DFT results

Calculations on tetragonal intermetallic CoRh4Al5 (P4/m) with PW91 yield a near-Fermi-level density of states (DOS, window half-width ≈ 0.2 eV) of 0.304 states/eV per atom.

Calculations on orthorhombic La2YAl3O9 (lanthanum yttrium aluminum oxide) (Cmmm) ((001)-plane biaxial strain: +2.4%) with DFT-PBE (remark: doubtful) yield a hole effective mass m_h* harmonically averaged over directions of 0.871 m_e.

Calculations on double perovskite MoCoBa2O6 (at a pressure of 10 GPa) with WC yield a total magnetic moment per atom of 0.3 μ_B/atom.

Calculations on BC2N (Pmm2) with PET-MAD-S 1.6 (machine-learned potential) yield an average volume per atom of 6 Å3/atom.

Calculations on trigonal HfW3Mo2N6 (hafnium tungsten molybdenum nitride) (P-3m1) with DFT-PBE yield a near-Fermi-level density of states (DOS, window half-width ≈ 0.4 eV) of 0.389 states/eV per atom.

Calculations on monoclinic Ni2Nb2GeSi3 (Pm) with DFT-PBE yield a mean bond length between the Nb site and its 12 nearest neighbours of 2.830 Å.

With DFT-PBEsol, we obtain for tetragonal Cr2Nb2CN (P4mm) (uniaxially strained by -1.5% along [100]) a near-Fermi-level density of states (DOS, window half-width ≈ 0.2 eV) of 0.393 states/eV per atom, a strain energy E_s of 3.645 meV atom⁻¹ and a σ (uniaxial, tension positive) of -7.031 GPa.

With DFT-PBEsol, we obtain for orthorhombic CrTaS4 (chromium tantalum sulfide) (Cmmm) a total magnetic moment per atom of 0.4 μ_B/atom.

Calculations on hexagonal TiSiO4 (P63mc) ((0001)-plane biaxial strain: +1%) with DFT-r2SCAN yield a calculated minimum direct band gap of 4.525 eV.

With HSE06@PBE, we obtain for trigonal ZrSi5C6 (P3m1) a calculated electronic band gap of 1.4 eV.

Calculations on monoclinic Fe5SnN6 (iron tin nitride) (C2/m) with DFT (LDA) yield a calculated electronic band gap of 0.0 eV.

Calculations on GeS (R3m) with RPBE yield a calculated minimum direct band gap of 0.322 eV. Experiment gives GeS (Pnma) a smallest direct gap of 1.59 eV (single crystal, 295 K, photoreflectance).

With DFT-PBE, we obtain for trigonal Ga2AlN3 (gallium aluminum nitride) (P3m1) (+6.75% shear deformation between [1-100] and [0001]) a conduction-band effective mass of 0.19 m_e.

With DFT-PBEsol, we obtain for tetragonal CuMnSb (copper manganese antimonide) (I-4m2) an average volume per atom of 18 Å3/atom.

With DFT-PBE, we obtain for trigonal InAlN2 (indium aluminum nitride) (P3m1) ((0001)-plane biaxial strain: -2%) an average volume per atom of 13 Å3/atom.

Calculations on hexagonal intermetallic Ni3AgCuIn (P-6m2) (at a pressure of 2.5 GPa) with DFT-PBEsol yield an average volume per atom of 13 Å3/atom.